Crystal  Space group  System  experiment  Method  Remark  Total (electronic + ionic) dielectric constant
trigonal ZnS  P3m1, No. 156  -  ZnS (cubic (-43m), F-43m): static permittivity 8.37  DFT-r2SCAN  -  8.5
cubic double perovskite NbAlSr$_2$O$_6$  -  -  static permittivity 18.7 (polycrystal, 90 K, capacitance bridge)  DFT-r2SCAN  -  25.6
Mg2Zn3S2Se3  R3m  -  -  DFT-PBEsol  -  8.8
rhombohedral GaScMg$_3$O$_6$  R3m, No. 160  -  -  DFT-r2SCAN  -  11.1
rhombohedral ScRbC$_2$O$_6$  R$\bar{3}$, No. 148  -  -  DFT-PBEsol  -  8.5
trigonal Al$_2$In$_2$P$_3$As  P3m1, No. 156  -  -  DFT-r2SCAN  -  11.1
half-Heusler IrTaGe  -  biaxial ε$_∥$ = +2%, (110) plane  -  DFT-PBEsol  -  26.7
rhombohedral ZnRb$_4$Sb$_2$  R$\bar{3}$m, No. 166  -  -  DFT-PBEsol  doubtful  8.5
hexagonal CaTe  P6$_3$/mmc, No. 194  at 1.5 GPa, starting from the wurtzite structure  -  DFT-PBEsol  -  8.1
orthorhombic Al$_2$GaN$_3$  Imm2, No. 44  at 10 GPa  -  DFT-PBEsol  -  8.6
InGaAlBAs3N  P1  -  -  DFT-PBEsol  doubtful  19.2
Rh2O3(II)-type Ga$_2$O$_3$  -  biaxial ε$_∥$ = -1%, (100) plane  unstrained Ga2O3 (β, monoclinic, C2/m): static permittivity 10  DFT-PBEsol  -  16.8
orthorhombic ZnGeO$_3$  Amm2, No. 38  uniaxial strain ε = +1.6% along [010]  -  DFT-PBEsol  -  7.1
orthorhombic GaS  Pnnm, No. 58  uniaxial strain ε = -1% along [100]  unstrained GaS (P63/mmc): static permittivity 8.63 (average over crystal directions)  DFT-PBEsol  -  11.4
rhombohedral ZnNaTeH  R$\bar{3}$m, No. 166  -  -  DFT-r2SCAN  -  11.4
GaPS2Se2  P1, No. 1  -  -  DFT-PBEsol  -  10.1
orthorhombic Sr$_2$Sb$_2$O$_7$  Imma, No. 74  -  -  DFT-r2SCAN  -  13.4
Ba2CuO2F  R-3m  +2% biaxial strain in the (0001) plane  -  DFT-r2SCAN  -  12.1
CaSnS3  Pnma  -  -  DFT-PBEsol  doubtful  34.1
rhombohedral Tl$_2$MgBaCl$_6$  R$\bar{3}$, No. 148  at the lattice parameters of SrMgTl$_2$Cl$_6$  -  DFT-PBEsol  -  10.7
CsCuC2  P42/mmc  -  -  DFT-PBEsol  -  7.3
tetragonal VGaO$_4$  I$\bar{4}$, No. 82  -  -  DFT-PBEsol  -  5.6
hexagonal AlNaAsH  P6$_3$mc, No. 186  uniaxial strain ε = +1% along [11$\bar{2}$0]  -  DFT-r2SCAN  -  10.1
rhombohedral ZnMgO$_2$  R3m, No. 160  at 4 GPa  -  DFT-PBEsol  -  7.4